First-principles data

We ran HSE06 on cubic mercury(II) telluride [F-43m, No. 216] and found that its calculated band gap is 0.00 eV. As measured, it has a band gap of 0 eV (a semimetal, at an unstated temperature).

We ran HSE06 on GePN3 [P2_1, No. 4] and found that its calculated band gap is 5.54 eV.

When 4H-zinc monosulfide is calculated with G0W0 with spin-orbit coupling, the calculated band gap is 3.70 eV. Measurements on it find a band gap of 3.85 eV (4H).

When Ag2Ga2TeSe3 [C2, No. 5] is calculated with HSE06, the calculated band gap is 1.37 eV.

When zinc orthosilicate-III is calculated with HSE06, the calculated band gap is 4.66 eV. Experimentally, Zn2SiO4 (willemite, R-3) has a band gap of 5.4 eV.

We ran r2SCAN+rVV10 on BiMoO4 [Pnna, No. 52] and found that its calculated band gap is 0.00 eV.

We ran r2SCANh on Cu8TlAl27As18Se18 [P-4m2, No. 115] and found that its calculated band gap is 1.44 eV.

We ran HSE06 on Al8Ge7SiO28 [P1, No. 1] and found that its calculated band gap is 5.75 eV.

We ran HSE06 on Hg2Mo2O7 [P2/c] and found that its calculated band gap is 3.17 eV.

We ran HSE06 on cobalt cyanamide [P6_3/mmc, No. 194] and found that its calculated band gap is 3.20 eV.

We ran r2SCAN on SiPN3 [P2_1, No. 4] and found that its calculated band gap is 4.91 eV.

We ran HSE06 on K2ZnGeO4 [Pca2_1, No. 29] and found that its calculated band gap is 4.82 eV.

We ran HSE06 on Cs2PbO2 [P-1] and found that its calculated band gap is 2.70 eV.

We ran HSE06 on MgGeTeO6 [P4_2nm, No. 102] and found that its calculated band gap is 3.17 eV.

When NaBa4B10O18ClF2 [P2_1/c, No. 14] is calculated with DD-r2SCANH with spin-orbit coupling, the calculated band gap is 8.63 eV.

We ran HSE06 on CdSiN2 [Pna2_1, No. 33] and found that its calculated band gap is 2.81 eV.

When Cd2ZnS3 [Imm2, No. 44] is calculated with DD-RSH-CAM with spin-orbit coupling, the calculated band gap is 2.98 eV.

We ran r2SCAN+rVV10 on Nb2IrTe6 [P-31m, No. 162] (no spin) and found that its calculated band gap is 0.00 eV.

We ran HSE06 on BaPd2S4 [P2_1/m, No. 11] and found that its calculated band gap is 1.79 eV.

We ran HSE06 on lead niobate [C2/c, No. 15] and found that its calculated band gap is 3.97 eV.

When 2H-LiTaS2 is calculated with r2SCANh, the calculated band gap is 1.25 eV.

We ran HSE06 on La4AuO4I3 [Amm2, No. 38] and found that its calculated band gap is 3.21 eV.

When scandium pyrosilicate [P-1, No. 2] is calculated with r2SCAN, the calculated band gap is 4.17 eV.

When CaCoO3 [Cmcm, No. 63] is calculated with r2SCAN, the calculated band gap is 0.00 eV.

We ran HSE06 on K2Th2Se5 [Cmcm] and found that its calculated band gap is 2.78 eV.

When Rb2HfW3O12 [R-3m] is calculated with DD-RSH-CAM with spin-orbit coupling, the calculated band gap is 4.87 eV.

When MgInGaO4 [R3m, No. 160] is calculated with HSE06, the calculated band gap is 3.76 eV.

When CsNa3Li12Ge4O16 [I4/m] is calculated with DD-r2SCANH with spin-orbit coupling, the calculated band gap is 7.92 eV.

We ran HSEsol on Ag2CdSnSe2S2 [C2, No. 5] and found that its calculated band gap is 0.95 eV.

We ran HSE06 on CsBi4Se7 [C2/m, No. 12] and found that its calculated band gap is 1.35 eV.

When Tl3NbO4 [Imm2, No. 44] is calculated with HSE06, the calculated band gap is 3.35 eV.

When CuCd2GaTe4 [I-4, No. 82] is calculated with DD-r2SCANH with spin-orbit coupling, the calculated band gap is 1.14 eV.